First-principles data

Measurements on Ba4Ru3O10 (Cmce) find a bulk modulus of 113.3 GPa (X-ray diffraction to 5.4 GPa). When orthorhombic barium ruthenium oxide Ba4Ru3O10 [Cmce, No. 64] is calculated with vdW-DF-cx, the bulk modulus K is 112 GPa. We ran vdW-DF2 on NiTa2O6 [P42/mnm] (remark: in its own antiferromagnetic order) and found that its magnetization M is 0.00 μ_B/atom. Experimentally, PbS (Fm-3m) has a Debye temperature of 227 K (200 K, calorimetric). We ran HSE06+D3 on galena (PbS) [Fm-3m, No. 225] and found that its Debye temperature (ΘD) is 241 K. Measurements on K2Cd(CN)4 (Fd-3m) find a = 12.87 Å (H1_1 (spinel type), diffraction). We ran BEEF-vdW on K2Cd(CN)4 [Fd-3m] and found that its unit-cell edge length a is 13.110 angstrom. Measurements on Er2CdS4 (Fd-3m) find a = 11.19 Å (spinel). When cubic erbium cadmium sulfide Er2CdS4 [Fd-3m, No. 227] is calculated with DFT (r2SCAN), the unit-cell edge length a is 11.155 angstrom. Experiment gives MgTiO3 (R-3) a band gap of 3.7 eV (298 K). We ran PBE0 on ilmenite MgTiO3 and found that its theoretical Eg (direct) is 6.17 eV. As measured, MnTiO3 (R-3) has a formation enthalpy of -1359 kJ/mol (hexagonal, 298 K). We ran BEEF-vdW on pyrophanite (MnTiO3) [R-3, No. 148] and found that its ΔHf is -2.50 eV/atom. We ran B3LYP on NaBH4 [P42/nmc] (remark: in the model cell's axes, which needn't be the real crystal's) and found that its single-crystal elastic constant C11 is 34.1 GPa, its single-crystal elastic constant C12 is 5.3 GPa, its single-crystal elastic constant C13 is 12.5 GPa, its single-crystal elastic constant C33 is 37.5 GPa, its single-crystal elastic constant C44 is 8.7 GPa and its single-crystal elastic constant C66 is 4.1 GPa.